DFT results

gamma-nickel by r²SCAN → elastic Debye temperature 519.7 K; vs measured: Debye temperature = 450 K (low-temperature value)
TiRuO3 [R3c] by PET-OMat-S (machine-learned potential) (remark: doubtful: it relaxed to a cell whose proportions differ from the given one's by over 8%; without LO-TO splitting) → top optical phonon 621 cm-1
HoCoPdSn3 [Pbcm] by PBE → volume 21.0 Å³/atom
CdZnTe2 [P3m1], -2.4% biaxial strain in (0001), no Poisson relaxation by PBE (remark: without LO-TO splitting) → top optical phonon 174 cm-1
In5GaAl2As6Sb2 [Pm], in the In5GaAl2P6Sb2 lattice by PBEsol → computed band gap 0.00 eV
Ba2ScNbO6 [P4/mmm] by PBEsol (remark: doubtful) → mean electron mass 0.43 m_e
Se3As2S11 [P-1], +1.6% uniaxial strain along [001] by PBE+D3 → computed smallest direct gap 0.836 eV
TaTi3O8 [C222] by SevenNet-0 (machine-learned potential) → bulk modulus 157 GPa
cubic PbZrO3 [Pm-3m] by PW91 (remark: doubtful) → hole mass (harmonic mean over directions) 1.447 m_e
CuBiCl4 [Cmmm] by PBE → energy of formation -0.77 eV/atom
TaNbW2Al12 [Pmmm] by r²SCAN → energy of formation -0.29 eV/atom
Hf2Zr2SnS10 [P-3m1] by PET-OMAD-S+D3(BJ) (machine-learned potential) → lowest optical phonon at the zone centre (negative if imaginary) 19.33 cm⁻¹
Pd3AgCu2Sn2 [Pm] by MACE-MPA-0 (machine-learned potential) → lowest optical phonon at the zone centre (negative if imaginary) 53.78 cm⁻¹
La2Ru3Pt3B4 [P6/mmm], -1% biaxial strain in the (10-10) plane by optB88-vdW → density of states within about 0.4 eV of the Fermi level 0.457 states/eV per atom
yttrium orthochromite (YCrO3) [Pnma], under biaxial strain of +1.5% in the (001) plane by PBEsol (remark: not the ground state) → lattice constant a 5.608 Å, lattice constant b 7.603 Å, lattice constant c 5.119 Å, density 5.748 g/cm³, mean distance to the nearest neighbour 2.033 Å, shortest distance from O to its first shell of neighbours 1.984 Å; vs measured: YCrO3 (orthorhombically distorted perovskite, Pnma): a = 5.243, b = 5.524, c = 7.536 Å (single crystal, Pbnm setting, X-ray diffraction, on the paper's own axes); unstrained YCrO3 (Pnma): density = 5780 kg/m³
Ga4As3N [P-43m] by r²SCAN (remark: doubtful) → density of states within about 0.2 eV of the Fermi level 0.052 states/eV per atom